a (112̄0)-oriented CdZnTe₂ surface (space group R3m) (8.8 Å thick film) was studied in PBE0@PBE, where its calculated energy band gap equals 3.1 eV.

Within DFT (PBE), the (100) surface of Sc2AlN3 (space group C2/m) (13.8 Å film) is found to have an electron affinity (EA) of 3.4 eV.

Ni₂AuAlSb₂ (space group R3m) was studied in MACE-MPA-0 (machine-learned potential), where its Voigt–Reuss–Hill shear modulus equals 30.56 GPa, its VRH Young's modulus equals 83.05 GPa, its C11 equals 135.0 GPa, its C12 equals 75.07 GPa, its C13 equals 80.29 GPa and its C33 equals 140.8 GPa.

Within DFT (PBEsol), Cl substituting for P in LiFeP (space group P4/nmm) (1 in 8) is found to have a substitutional energy of 1.5 eV.

NiAgIn₃ (space group P3m1) was studied in PET-OMat-S (machine-learned potential) (remark: without LO-TO splitting), where its highest-frequency Γ mode without LO–TO splitting equals 189 1/cm.

An Al atom occupying a Si lattice site (Al_Si) in Ge₃Si (space group P3m1) (1-in-9 replacement) was studied in DFT (PBE), where its substitutional energy equals 0.1 eV.

Fe₄Co₂NiPd (space group Pmma) was studied in DFT (PBEsol), where its average volume per atom equals 11 Å3/atom.

Within DFT (PBE), a neutral Zr monovacancy (V_Zr) in HfZr (space group P6̄m2) (calculated in a cell of 36 atoms) is found to have a mean outward displacement of first-shell atoms from the defect site of -0.020 Å and a greatest distance moved by any host atom of 0.043 Å.

Within DFT (PBE), a (112̄0)-oriented AlN surface (11.0 Å thick film) is found to have an ionization energy of 5.8 eV. In the lab, AlN (P63mc) shows an ionisation energy of 9.5 eV (air-exposed epitaxial film, unchanged after sputter and anneal, synchrotron ARUPS).

Hf2TaC3 (space group I4/mmm) was studied in MACE-MPA-0 (machine-learned potential), where its average volume per atom equals 12 Å3/atom.

a (110)-oriented Pd₂GeSi surface (space group P4/mmm) (4.3 Å thick film) was studied in PET-MAD-S 1.6 (machine-learned potential), where its surface energy σ equals 0.8 J/m².

Within DFT (LDA), HfPbGeSiO₈ (space group P1̄) is found to have an electron band mass of 0.35 m_0.

In₃P₂As (space group Cm) was studied in PET-OMat-S (machine-learned potential), where its E_f equals -0.2 eV atom⁻¹.

a (101)-oriented RhCo₂Pt₃ surface (space group P4/mmm) (10.6 Å thick film) was studied in DFT (PBE), where its average nearest-neighbour interatomic distance equals 2.577 Å, its height difference between the highest and lowest nuclei in the film equals 9.392 Å and its minimum interatomic distance equals 2.374 Å.

HfTaTiRuO₈ (space group P1̄) was studied in SevenNet-0 (machine-learned potential), where its average volume per atom equals 12 Å3/atom.

The neutral O self-interstitial (Oᵢ) in Mg₂H₂O₃ (space group P3̄m1) (pure-element reservoirs, 28-atom supercell) was studied in DFT (r2SCAN) (remark: doubtful: it includes the strain energy of another functional's geometry), where its ΔE_f equals 1.8 eV.

A two-dimensional crystal of Hg₂OI (space group C2/c) (1L) was studied in vdW-DF-cx (remark: doubtful: the cell's symmetry or starting geometry may have kept it from a lower structure), where its electron affinity (EA) equals 3.8 eV.

Within DFT (PBEsol), a (100)-oriented VReSi₄ surface (space group C2/m) (7.7 Å thick film) (remark: doubtful: it includes the strain energy of another functional's geometry) is found to have a surface energy σ of 2.6 J/m².

A neutral O monovacancy (V_O) (site 1 of 2) in HfZrGe₂O₈ (space group I4̄) (pure-element reservoirs, 24-atom supercell) was studied in DFT (PBE), where its ΔE_f equals 3.8 eV.

Within hybrid DFT (HSE06), rhombohedral CrBr₃ is found to have a maximum local spin moment of 2.958 μB. In the lab, it shows an ordered moment of 2.83 μB (rhombohedral BiI3 type, for Cr, polarized neutron diffraction).

NaI (space group Fm3̄m) was studied in DFT (PBEsol), where its average ε_∞ equals 3.477, its long-wavelength refractive index n_∞ averaged over polarisation directions equals 1.865 and its optical anisotropy Δn (n_e − n_o) equals 0.000. Experimentally, it has an electronic permittivity of 2.93 and a refractive index of 1.775 (undoped).

The (110) surface of rock-salt RbBr (space group Fm-3m) (12.1 Å film) was studied in DFT (PBEsol), where its average nearest-neighbour interatomic distance equals 3.356 Å, its height difference between the highest and lowest nuclei in the film equals 9.588 Å and its minimum interatomic distance equals 3.325 Å.

Within DFT (PBE), the (11-20) surface of Sn2GeSi (space group P3m1) (4.3 Å film, hydrogen-capped) is found to have an ionization energy of 5.3 eV.

Within PBE+D3(BJ), the neutral N self-interstitial (Nᵢ) in Mg₃NF₃ (space group Pm3̄m) (pure-element reservoirs, 28-atom supercell) (remark: doubtful: it includes the strain energy of another functional's geometry) is found to have a ΔE_f of 4.9 eV.

Within DFT (LDA), a Ta atom occupying a Hf lattice site (Ta_Hf) in rock-salt HfN (1-in-16 replacement) (remark: doubtful) is found to have a near-Fermi-level density of states (DOS, window half-width ≈ 0.4 eV) of 0.278 states/eV per atom.

A two-dimensional crystal of TaS₂ (space group R3̄m) (2-layer-thick film) was studied in r2SCAN+rVV10, where its near-Fermi-level density of states (DOS, window half-width ≈ 0.2 eV) equals 0.487 states/eV per atom.

The (10-10) surface of wurtzite ZnS (space group P63mc) (6.5 Å film) was studied in DFT (PBE), where its electron affinity (EA) equals 3.3 eV. In the lab, ZnS (phase not stated) shows an electron affinity of 3.82 eV (300 K).

Sn₃PbSeS₃ (space group P4/mmm) was studied in DFT (PBE) (remark: doubtful: the cell and its end members may not have kept one structure), where its alloy formation enthalpy from the Pm3̄m parent compounds Pb₄SeS₃ and Sn₄SeS₃ equals 6.900 meV/atom.

a (110)-oriented chalcopyrite ZnGeAs₂ surface (7.9 Å thick film) was studied in DFT (PBE) (remark: doubtful: it includes the strain energy of another functional's geometry), where its surface energy σ equals 0.5 J/m².

Within DFT (PBEsol), As substituting for S in PbS2 (space group I4/mcm) (1 in 16) is found to have a cell length a of 6.060 Å, a c-axis length of 7.506 Å, a mean nearest-neighbor distance d_NN of the dopant site of 2.245 Å and a per-atom volume change ΔV/V_0 of 0.474 %.

Within DFT (PBEsol), a (112̄0)-oriented LiFeN surface (space group P6₃mc) (7.3 Å thick film) (remark: doubtful) is found to have an E_vac − E_F of 3.5 eV.

Within DFT (LDA), V substituting for Hf in Ba3ZrHf2O9 (space group P4/mmm) (1 in 4) is found to have a cell length a of 4.095 Å, a c-axis length of 12.24 Å, a doped-site bond distance d_avg, averaged over the 6 nearest neighbours of 1.960 Å and a per-atom volume change ΔV/V_0 of -2.710 %.